Calculated properties

compound & space group & case & method & result & observed \\
\hline
hexagonal In$_6$Ni$_5$Gd$_7$Ge$_3$ & P$\bar{6}$ & - & PBE+U & lattice constant a 11.29 Å; lattice constant c 4.086 Å & - \\
GeSi2C2Sn & Imm2 & +0.75% biaxial strain in the (010) plane & r²SCAN & lattice constant a 3.137 Å; lattice constant b 11.41 Å; lattice constant c 5.011 Å; density 5.029 g/cm³; mean distance to the nearest neighbour 2.050 Å; shortest distance from Sn to its first shell of neighbours 2.398 Å & - \\
trigonal NaK$_2$Cl$_3$ & P$\bar{3}$m1 & +2.4% biaxial strain in the (0001) plane & GGA-PBE & lattice constant a 4.433 Å; lattice constant c 10.48 Å; density 1.933 g/cm³; mean distance to the nearest neighbour 3.069 Å; shortest distance from K to its first shell of neighbours 3.165 Å; longest distance from K to its first shell of neighbours 3.166 Å & - \\
orthorhombic Nb$_4$CN$_3$ & Imm2 & - & GGA-PBEsol & lattice constant a 2.957 Å; lattice constant b 11.39 Å; lattice constant c 5.118 Å; density 8.203 g/cm³; mean distance to the nearest neighbour 2.219 Å; shortest distance from C to its first shell of neighbours 2.217 Å & - \\
orthorhombic Sn$_2$Au$_2$CuAg & Cmcm & +1.2% biaxial strain in the (001) plane & GGA-PBE & lattice constant a 13.71 Å; lattice constant b 6.008 Å; lattice constant c 5.862 Å; density 11.04 g/cm³; mean distance to the nearest neighbour 2.767 Å; shortest distance from Sn to its first shell of neighbours 2.793 Å & - \\
orthorhombic InSc$_3$N$_4$ & Pmmm & - & GGA-PBE & lattice constant a 3.237 Å; lattice constant b 4.576 Å; lattice constant c 6.441 Å; density 5.322 g/cm³; mean distance to the nearest neighbour 2.261 Å; shortest distance from Sc to its first shell of neighbours 2.229 Å & - \\
moissanite-6H (SiC) & - & +2% biaxial strain in the (0001) plane & GGA-PBEsol & lattice constant a 3.142 Å; lattice constant c 15.05 Å; density 3.104 g/cm³; mean distance to the nearest neighbour 1.895 Å; shortest distance from C to its first shell of neighbours 1.893 Å; longest distance from C to its first shell of neighbours 1.917 Å & unstrained SiC (6H, P63mc): density 3.22 g/cm³ (ceramic, hot pressed, 92% 6H with minor other polytypes, minimal porosity); unstrained SiC (α, P63mc): a = 3.08, c = 15.1 Å (298 K) \\
10H-ZnS & P63mc & +3% uniaxial strain along [0001] & GGA-PBE & lattice constant a 3.824 Å; lattice constant c 32.39 Å; density 3.945 g/cm³; mean distance to the nearest neighbour 2.364 Å; shortest distance from S to its first shell of neighbours 2.363 Å; longest distance from S to its first shell of neighbours 2.398 Å & unstrained ZnS (phase not stated): density 4.09 g/cm³ (300 K); unstrained ZnS (wurtzite 10H, P63mc): a = 3.824, c = 31.2 Å \\
trigonal Sn$_6$AgCuAu$_4$ & P3m1 & +0.5% uniaxial strain along [0001] & GGA-PBEsol & lattice constant a 4.292 Å; lattice constant c 16.40 Å; density 10.61 g/cm³; mean distance to the nearest neighbour 2.750 Å; shortest distance from Au to its first shell of neighbours 2.588 Å; longest distance from Au to its first shell of neighbours 2.857 Å & - \\
orthorhombic Sn$_2$FePtO$_6$ & Cmmm & - & PBE+U & lattice constant a 7.540 Å; lattice constant b 10.30 Å; lattice constant c 3.265 Å & - \\
trigonal Ga$_5$BAs$_6$ & P3m1 & - & GGA-PBEsol & lattice constant a 3.927 Å; lattice constant c 19.30 Å; density 5.213 g/cm³; mean distance to the nearest neighbour 2.362 Å; shortest distance from B to its first shell of neighbours 2.065 Å; longest distance from B to its first shell of neighbours 2.065 Å & - \\
rhombohedral TiBaO$_3$ & - & - & GGA-PBE & lattice constant a 5.739 Å; lattice constant c 7.085 Å; density 5.748 g/cm³; mean distance to the nearest neighbour 2.055 Å; shortest distance from Ti to its first shell of neighbours 1.870 Å; longest distance from Ti to its first shell of neighbours 1.870 Å & a = 5.654, c = 6.954 Å (diffraction); TiBaO3 (tetragonal perovskite, P4mm): density 6.016 g/cm³ (ceramic, X-ray (theoretical) density from measured unit cell volume, X-ray diffraction) \\
monoclinic SnMg$_2$GeO$_6$ & Cm & -0.5% biaxial strain in the (100) plane & GGA-PBEsol & lattice constant a 12.86 Å; lattice constant b 3.133 Å; lattice constant c 5.965 Å; density 4.740 g/cm³; mean distance to the nearest neighbour 1.869 Å; shortest distance from Ge to its first shell of neighbours 1.715 Å & - \\
tetragonal Cu$_3$PTe$_4$ & I$\bar{4}$2m & - & r²SCAN & lattice constant a 5.927 Å; lattice constant c 11.65 Å; density 5.938 g/cm³; mean distance to the nearest neighbour 2.541 Å; shortest distance from Te to its first shell of neighbours 2.530 Å; longest distance from Te to its first shell of neighbours 2.582 Å & - \\
stannite SnFeCu$_2$S$_4$ & - & +3% uniaxial strain along [110] & GGA-PBE & lattice constant a 5.568 Å; lattice constant c 10.54 Å; density 4.373 g/cm³; mean distance to the nearest neighbour 2.337 Å; shortest distance from S to its first shell of neighbours 2.305 Å; longest distance from S to its first shell of neighbours 2.528 Å & unstrained SnFeCu2S4 (stannite, I-42m): a = 5.453, c = 10.747 Å; unstrained SnFeCu2S4 (stannite, I-42m): density 4.4 g/cm³ (average for mineral) \\
BiNiTiO5 & P-1 & - & PBE+U & lattice constant a 5.210 Å; lattice constant b 6.982 Å; lattice constant c 7.082 Å & - \\
EuFe6Co6B6 & R-3m & - & PBE+U & lattice constant a 9.514 Å; lattice constant c 7.485 Å & - \\
Ag2H2PCl & Amm2 & at 6 GPa & PBE+D3(BJ) & lattice constant a 3.451 Å; lattice constant b 4.104 Å; lattice constant c 10.99 Å; density 6.063 g/cm³; mean distance to the nearest neighbour 1.912 Å; shortest distance from Ag to its first shell of neighbours 2.062 Å & - \\
SnGe5N8 & R-3m & at 8 GPa & LDA & lattice constant a 5.807 Å; lattice constant c 14.34 Å; density 7.063 g/cm³; mean distance to the nearest neighbour 1.911 Å; shortest distance from Sn to its first shell of neighbours 2.071 Å; longest distance from Sn to its first shell of neighbours 2.071 Å & - \\
calcite-type MgCO$_3$ & - & +3.6% uniaxial strain along [11-20] & GGA-PBE & lattice constant a 4.697 Å; lattice constant c 15.04 Å; density 2.861 g/cm³; mean distance to the nearest neighbour 1.462 Å; shortest distance from Mg to its first shell of neighbours 2.112 Å; longest distance from Mg to its first shell of neighbours 2.186 Å & unstrained MgCO3 (magnesite, R-3c): a = 4.633, c = 15.016 Å (synthetic), density 3 g/cm³ (288 to 293 K) \\
rhombohedral NbTaLi$_2$O$_6$ & R3 & +1.6% biaxial strain in the (0001) plane & r²SCAN & lattice constant a 5.215 Å; lattice constant c 13.72 Å; density 5.916 g/cm³; mean distance to the nearest neighbour 1.940 Å; shortest distance from O to its first shell of neighbours 1.898 Å; longest distance from O to its first shell of neighbours 2.292 Å & - \\
LaY3Al8 & P-4m2 & - & GGA-PBE & lattice constant a 5.615 Å; lattice constant c 7.956 Å; density 4.114 g/cm³; mean distance to the nearest neighbour 2.942 Å & - \\
Mg2Dy3CrS8 & R-3m & - & GGA-PBE & lattice constant a 7.775 Å; lattice constant c 18.74 Å & - \\
hexagonal WNbS$_4$ & P$\bar{6}$m2 & +0.5% biaxial strain in the (0001) plane & PBE+D3(BJ) & lattice constant a 3.243 Å; lattice constant c 11.99 Å; density 6.156 g/cm³; mean distance to the nearest neighbour 2.439 Å; shortest distance from W to its first shell of neighbours 2.425 Å; longest distance from W to its first shell of neighbours 2.425 Å & - \\
orthorhombic SnSi$_2$O$_6$ & C222 & - & GGA-PBEsol & lattice constant a 5.240 Å; lattice constant b 9.543 Å; lattice constant c 5.884 Å; density 3.057 g/cm³; mean distance to the nearest neighbour 1.661 Å; shortest distance from O to its first shell of neighbours 1.624 Å & - \\
orthorhombic Sn$_3$CuAu$_2$ & Cmc2$_1$ & +2% biaxial strain in the (001) plane & GGA-PBE & lattice constant a 4.421 Å; lattice constant b 23.14 Å; lattice constant c 5.386 Å; density 9.808 g/cm³; mean distance to the nearest neighbour 2.762 Å; shortest distance from Au to its first shell of neighbours 2.689 Å & - \\
orthorhombic AlGa$_2$InSb$_4$ & Pmm2 & -0.5% uniaxial strain along [100] & r²SCAN & lattice constant a 4.394 Å; lattice constant b 4.420 Å; lattice constant c 12.53 Å; density 5.242 g/cm³; mean distance to the nearest neighbour 2.686 Å; shortest distance from In to its first shell of neighbours 2.800 Å & - \\
orthorhombic VSrF$_6$ & Cmme & - & PBE+U & lattice constant a 7.372 Å; lattice constant b 10.71 Å; lattice constant c 5.258 Å & - \\
In3AlO6 & R3 & - & GGA-PBE & lattice constant a 5.387 Å; lattice constant c 14.24 Å; density 6.504 g/cm³; mean distance to the nearest neighbour 2.014 Å & - \\
CuGaAsCl & I212121 & - & GGA-PBE & lattice constant a 5.797 Å; lattice constant b 5.959 Å; lattice constant c 10.75 Å; density 4.356 g/cm³; mean distance to the nearest neighbour 2.419 Å; shortest distance from Ga to its first shell of neighbours 2.415 Å & - \\
monoclinic AlGa$_4$As$_5$ & Cm & -1% uniaxial strain along [010] & GGA-PBE & lattice constant a 13.52 Å; lattice constant b 4.040 Å; lattice constant c 9.991 Å; density 4.751 g/cm³; mean distance to the nearest neighbour 2.485 Å; shortest distance from Al to its first shell of neighbours 2.476 Å & - \\
monoclinic MoNbN$_2$ & Cm & - & GGA-PBEsol & lattice constant a 12.45 Å; lattice constant b 2.878 Å; lattice constant c 7.563 Å; density 8.850 g/cm³; mean distance to the nearest neighbour 2.169 Å; β of the conventional cell 115.7 ° & - \\